Simulation summary

CClN in I4mm, No. 107, at 1.5 GPa by DFT-LDA -> mean atomic volume 18.3 Å³/atom [lab value: CClN (Pmmn) at ambient pressure: volume 21.63 Å³/atom (diffraction)]
MgZn3W4O16 in C2, No. 5 by PET-MAD-S 1.6 (machine-learned potential) -> mean atomic volume 10.9 Å³/atom
ZrGeSiN4 in Imma by DFT (PBEsol) -> mean atomic volume 10.7 Å³/atom
K3VTe4 in I-43m, No. 217 by r2SCAN+D3(BJ)-ATM -> mean atomic volume 36.8 Å³/atom
KSrCO3F in P-6m2, No. 187, -3% biaxial strain in the (0001) plane by DFT (PBEsol) -> mean atomic volume 15.2 Å³/atom [lab value: unstrained KSrCO3F (P-6m2): volume 16.07 Å³/atom (293 K, diffraction)]
Hg3ZnSe4 in Amm2 by PBEsol+U -> mean atomic volume 27.2 Å³/atom
Ce2Cu2Cd in Immm, No. 71 by PET-OMat-S (machine-learned potential) -> mean atomic volume 21.7 Å³/atom
C2ZnN2Se2 in C2/m, at 0.5 GPa by LDA+U -> mean atomic volume 16.9 Å³/atom